Calculated properties

When Sn (Pm-3m) is calculated with r2SCAN+rVV10, the average volume per atom is 28 A^3/atom. Measurements on Sn (I41/amd) find a volume of 27.05 Å³/atom (diffraction).
We ran GFN1-xTB (tight binding) on rutile TiO2 and found that its average volume per atom is 9 A^3/atom. As measured, it has a volume of 10.41 Å³/atom (diffraction).
When Al6WTi (#123) (-2.4% (001) biaxial strain) is calculated with DFT-r2SCAN, the average volume per atom is 15 A^3/atom.
When RuNi (R-3m) (+2% biaxial strain in the (0001) plane) is calculated with DFT-PBEsol, the average volume per atom is 12 A^3/atom.
We ran SevenNet-l3i5 (machine-learned potential) on Cd8S2Se3Te3 (Pmm2) and found that its average volume per atom is 27 A^3/atom.
We ran DFT-r2SCAN on Nb4Hf3C3N4 (#8) (+0.5% uniaxial strain parallel to [010]) and found that its average volume per atom is 11 A^3/atom.
When NbTaAl2O8 (#8) (-0.75% (001) biaxial strain) is calculated with MACE-MPA-0+D3(BJ) (machine-learned potential), the average volume per atom is 12 A^3/atom.
When SnSi2Ge3 (#44) (-1.2% (001) biaxial strain) is calculated with GFN1-xTB (tight binding), the average volume per atom is 24 A^3/atom.